Computed values

When tetragonal HgCdC4N4S4 (space group #82) is calculated with r²SCAN, the mass density is 3.160 g/cc, the ⟨d_NN⟩ is 1.476 Å, the lattice constant a is 11.62 Å and the ⟨d_NN⟩ (Cd site, 4-fold coordination) is 2.178 Å. Experimentally, it has a density of 3.25 g/cm³ (calculated from X-ray cell) and a = 11.46, c = 4.21 Å. We ran HSE06+D3(BJ) on monoclinic Ga4TeSeS2 (space group #8) (biaxial ε_∥ = -1%, (100) plane) (remark: without LO-TO splitting) and found that its top zone-centre optical mode is 359 cm⁻¹. When trigonal SnMoS2Se2 (space group #156) is calculated with r2SCAN+rVV10 (remark: without LO-TO splitting), the top zone-centre optical mode is 366 cm⁻¹. When tetragonal Pb2ScNbO6 (space group #123) is calculated with PBEsol+U, the calculated minimum vertical band gap is 1.377 eV. When Pb2ScNbO6 (alloy, Pm-3m) is measured, the band gap is 3.2 eV (optical absorption edge). When Ta2MoIr (space group Fm-3m) is calculated with WC, the DOS within ~0.2 eV of E_F is 0.737 states/eV per atom and the ⟨v_F⟩ is 4.270 10⁵ m/s. We ran r²SCAN on Pt4Mg3In5 (space group P-43m) and found that its lowest ω_opt(Γ) (< 0 if imaginary) is 78.06 cm⁻¹. We ran WC on ZrHgSe2 (space group R3m) (remark: doubtful: the gap is so narrow that the bands may be crossed or inverted) and found that its calculated minimum vertical band gap is 0.462 eV. We ran r2SCAN+D3(BJ) on trigonal TeBiI (space group #156) (remark: doubtful) and found that its average κ_L at 300 K is 2.235 W m⁻¹ K⁻¹, its c-axis κ_lat at 300 K is 0.674 W m⁻¹ K⁻¹ and its lattice thermal conductivity (κ_xx + κ_yy + κ_zz)/3 at 300 K with one isotope per element is 2.250 W m⁻¹ K⁻¹. As measured, it has a thermal conductivity of 1 W/(m K) (polycrystal, 300 K, less the electrons' part, laser flash with Dulong-Petit heat capacity). When cubic Ba2SbAsO6 (space group #225) is calculated with LDA, the directionally averaged hole effective mass (harmonic mean) is 0.557 m_e, the Voigt–Reuss–Hill shear modulus is 79.46 GPa, the Young's modulus (Voigt–Reuss–Hill average) is 204.0 GPa, the maximum zone-centre phonon frequency ω_max of the modelled cell is 559.2 cm⁻¹, the Poisson's ratio ν_H in the Hill approximation is 0.284 and the polycrystalline longitudinal sound velocity is 6.152 km s⁻¹. We ran HSE06+BSE on InBF4 (space group I-42m) and found that its electron–hole binding energy of the lowest direct excitonic state is 1.295 eV, its lowest bright exciton energy is 4.308 eV and its index of refraction at 589 nm (excitons included) is 1.750. When MgAl2O4 spinel (space group #227) (biaxial ε_∥ = -3%, (110) plane) is calculated with HSE06+BSE, the index of refraction at 589 nm (excitons included) is 1.765. In the lab, unstrained MgAl2O4 (spinel, Fd-3m) shows a refractive index of 1.72 (visible light). When tetragonal WIr2In (space group #123) is calculated with HSE12s+SOC, the DOS within ~0.2 eV of E_F is 0.402 states/eV per atom and the ⟨v_F⟩ is 7.302 10⁵ m/s.